Calculated properties

Compound & Symmetry & System & Functional & Remark & Calculated energy band gap [eV] & experimental value \\
\hline
alpha-carbon monoxide & P2$_{1}$3, #198 & - & r²SCAN50 & - & 11.56 & - \\
Pt5Cu7 & Cmmm & - & BEEF-vdW & - & 0.00 & - \\
orthorhombic Mo$_{3}$VO$_{8}$ & Pmm2, #25 & - & hybrid DFT (HSE06) & doubtful & 0.00 & - \\
monoclinic SrBa$_{2}$PbTe$_{4}$ & P2/m, #10 & - & HSE12s & - & 2.45 & - \\
hexagonal zirconium(II) oxide & - & under 10 GPa & DFT (LDA) & - & 0.00 & - \\
FeBiO4 & I41/a & - & hybrid DFT (HSE06) & doubtful & 1.08 & - \\
Ba2RuFeO6 & Fm-3m & - & DFT (r2SCAN) & - & 0.23 & - \\
Pd2AuMg & P42/mmc & - & DFT (PBEsol) & - & 0.00 & - \\
orthorhombic Ni$_{2}$AlIn & Pmma, #51 & strained +3.6% in shear between [010] and [100] & hybrid DFT (HSE06) & - & 0.00 & - \\
Tl4F3Br & Pmmm & - & SCAN & - & 1.94 & - \\
C6H6N4O2 & P-1 & - & r²SCAN+D3(BJ) & - & 2.68 & - \\
Ni3AlZn2Ga & C2/m & -2.4% biaxial strain in the (010) plane & mBEEF & - & 0.00 & - \\
trigonal Pb$_{3}$P$_{2}$Se$_{6}$ & P-3, #147 & +2% strain along [1-100], no Poisson relaxation & hybrid DFT (HSE06) & - & 1.31 & - \\
monoclinic magnesium metagermanate & P2$_{1}$/m, #11 & under 2 GPa & HSE06+D3 & - & 5.22 & MgGeO3 (Pbca) at ambient pressure: optical gap 5.68 eV (polycrystal, 295 K, diffuse reflectance) \\
L12 CoPt$_{3}$ & - & - & optB88-vdW & - & 0.00 & - \\
Cu2CdGeS2Te2 & Ama2 & +2.4% biaxial strain in the (100) plane & WC & - & 0.00 & - \\